Computed values

Q: What does GGA-PBEsol give for niobium phosphide (No. 187) (remark: without LO-TO splitting)?
A: The maximum zone-center phonon frequency (no LO-TO splitting) is 370 cm⁻¹.
In the lab, NbP (non-centrosymmetric body-centred tetragonal (NbAs type), I41md) shows a highest zone-centre phonon of 389.2 cm⁻¹ (single crystal, 300 K, polarized micro-Raman).

Q: What does PET-OMAD-S (machine-learned potential) give for B2NP (No. 156)?
A: The average volume per atom is 8.7 A^3/atom.

Q: What does GGA-PBEsol give for hcp Re (P63/mmc)?
A: The c13 is 234.9 GPa, the c33 is 712.2 GPa, the c44 is 174.7 GPa, the polycrystalline Poisson's ratio ν (Hill average) is 0.292, the polycrystalline P-wave velocity is 5.516 km s⁻¹ and the transverse elastic wave velocity in the polycrystal is 2.988 km s⁻¹.
Experimentally, it has a C13 of 206 GPa (single crystal, 298 K, adiabatic), a C33 of 683.5 GPa (hexagonal, single crystal, 298 K), a C44 of 160.6 GPa (hexagonal, single crystal, 298 K), a Poisson's ratio of 0.29 (single crystal, Hill average of measured single-crystal constants), a longitudinal speed of sound of 5.36 km/s (298 K) and a transverse speed of sound of 2.89 km/s (polycrystal).

Q: What does GGA-PBEsol give for cadmium(II) oxide (No. 225) (at p = 8 GPa) (remark: without LO-TO splitting)?
A: The maximum zone-center phonon frequency (no LO-TO splitting) is 300 cm⁻¹.
Measurements on CdO (rocksalt, Fm-3m) at ambient pressure find a highest zone-centre phonon of 262 cm⁻¹ (infrared measurements).

Q: What does PBE0 give for aluminum arsenide (ε_[001] = -1%, uniaxial)?
A: The calculated bandgap is 2.71 eV.
As measured, unstrained AlAs (F-43m) has a band gap of 2.16 eV (298 K).

Q: What does PET-OMAD-S (machine-learned potential) give for CrB-type nickel monoboride ((100) in-plane biaxial strain of -0.8%)?
A: The strain energy is 1.126 meV/atom and the direction-averaged in-plane stress σip (positive for tension) is -2.944 GPa.

Task: estimate the GGA-PBE result for wurtzite ZnO (P63mc).
Answer: average volume per atom 12.4 A^3/atom
In experiments on it, the volume is 11.90 Å³/atom (293 K, diffraction).

Q: What does revTPSS give for TiHfC2 (No. 123)?
A: The average volume per atom is 11.3 A^3/atom.

Task: estimate the HSE03 result for cubic rubidium sulphide (at p = 2 GPa).
Answer: calculated bandgap 3.03 eV

Task: estimate the PET-MAD-S 1.6 (machine-learned potential) result for Li2F (P-3m1).
Answer: average volume per atom 11.7 A^3/atom

Q: What does HSE06@PBE give for platinum monosulfide (No. 131)?
A: The calculated Eg (direct) is 1.573 eV.
Measurements on it find an optical gap of 0.8 eV (tetragonal, B17, polycrystal).

Task: estimate the PET-OMat-S (machine-learned potential) result for O3-NaRhO2.
Answer: average volume per atom 11.1 A^3/atom
As measured, it has a volume of 10.75 Å³/atom (diffraction).

Q: What does rigid-ion Morse (force field) give for MgZnO2 (No. 166) ((11-20) in-plane biaxial strain of +1.5%)?
A: The strain energy is 4.564 meV/atom and the direction-averaged in-plane stress σip (positive for tension) is 5.137 GPa.

Q: What does GGA-PBE give for TiHfCAs (P3m1)?
A: The DOS within ~0.2 eV of EF is 0.742 states/eV per atom and the average vF is 2.624 10⁵ m/s.

Task: estimate the GGA-PBE result for WMo (No. 11) (using the TiMo cell parameters).
Answer: DOS within ~0.2 eV of EF 0.530 states/eV per atom and average vF 7.266 10⁵ m/s

Task: estimate the GGA-PBEsol result for InAlP2 (P-4m2) (-3.6% uniaxial strain along [100]) (remark: without LO-TO splitting).
Answer: maximum zone-center phonon frequency (no LO-TO splitting) 427 cm⁻¹